{"compound": "ordered Al0.25In0.75N", "space_group": "Pm-3m", "method": "DFT-LDA", "bulk modulus B [GPa]": 204}
{"compound": "cubic K2SnCl6", "space_group": "Fm-3m", "method": "MACE-MPA-0 (machine-learned potential)", "atomic volume [Å³ per atom]": 29.6, "observed": "volume 27.45 Å³/atom (diffraction)"}
{"compound": "ordered Hg0.5Zn0.5S", "space_group": "P3m1", "method": "DFT-LDA", "remark": "without LO-TO splitting", "maximum zone-center phonon frequency (no LO-TO splitting) [cm⁻¹]": 338}
{"compound": "Ag", "space_group": "Im-3m", "method": "SCC-DFTB (tight binding)", "atomic volume [Å³ per atom]": 19.3, "observed": "Ag (Fm-3m): volume 17.06 Å³/atom (diffraction)"}
{"compound": "TiTa", "space_group": "Pmmn", "method": "PET-MAD-S 1.6 (machine-learned potential)", "E_f [eV/atom]": 0.09}
{"compound": "ordered Na0.5Li0.5GeTaO5", "space_group": "C2", "system": "P = 8 GPa", "method": "HSE06@PBE", "calculated minimum direct band gap [eV]": 5.493}
{"compound": "SiO2", "space_group": "Fd-3m", "method": "GGA-PBE", "atomic volume [Å³ per atom]": 17.3, "observed": "volume 15.04 Å³/atom (diffraction)"}
{"compound": "D022 TaAl3", "system": "under uniaxial strain of +2% in the [110] direction, other dimensions fixed", "method": "rev-vdW-DF2", "N(E) within ~0.2 eV of E_F [states/eV per atom]": 0.159, "mean Fermi velocity ⟨v_F⟩ [10⁵ m/s]": 3.380}
{"compound": "chalcopyrite CuGaSe2", "system": "ε_[001] = -1%, uniaxial", "method": "GGA-PBEsol", "remark": "without LO-TO splitting", "maximum zone-center phonon frequency (no LO-TO splitting) [cm⁻¹]": 244, "observed": "unstrained CuGaSe2 (chalcopyrite, I-42d): highest zone-centre phonon 273 cm⁻¹ (single crystal, E mode, Raman)"}
{"compound": "ordered Sn0.5Ge0.5Se0.25Te0.75", "space_group": "Pm", "system": "ε_[100] = -0.75%, uniaxial", "method": "GW (G₀W₀@PBE)", "calculated electronic band gap [eV]": 0.27}
{"compound": "SbBN2", "space_group": "P-3m1", "system": "ε_[0001] = +3%, uniaxial", "method": "rev-vdW-DF2", "hole conductivity effective mass (directional harmonic mean) [m₀]": 0.589, "total energy per atom referenced to zero strain [meV/atom]": 0.792, "stress along the uniaxial loading direction (positive for tension) [GPa]": 0.703}
{"compound": "TaI4", "space_group": "P4/mcc", "method": "r²SCAN", "atomic volume [Å³ per atom]": 45.7}
{"compound": "Nb5N6", "space_group": "P6_3/mcm", "system": "-3% isotropic strain within the (0001) plane", "method": "GGA-PBEsol", "atomic volume [Å³ per atom]": 10.4, "observed": "unstrained Nb5N6 (P63/mcm): volume 11.02 Å³/atom (diffraction)"}
{"compound": "tetragonal ZrOS", "space_group": "P4/nmm", "system": "-3.6% biaxial strain in the (110) plane, other dimensions held", "method": "GLLB-SC", "hole conductivity effective mass (directional harmonic mean) [m₀]": 0.538}
{"compound": "Ag2WO4", "space_group": "Fd-3m", "method": "GGA-PBEsol", "mean electronic dielectric constant ε_∞": 5.067, "frequency of the lowest Γ-point optical mode (negative values denote imaginary frequencies) [cm⁻¹]": 45.59}
{"compound": "ordered Zr0.5Ti0.5Ge", "space_group": "Pmmn", "method": "SCAN", "remark": "doubtful: it includes the strain energy of another functional's geometry", "E_f [eV/atom]": -0.62}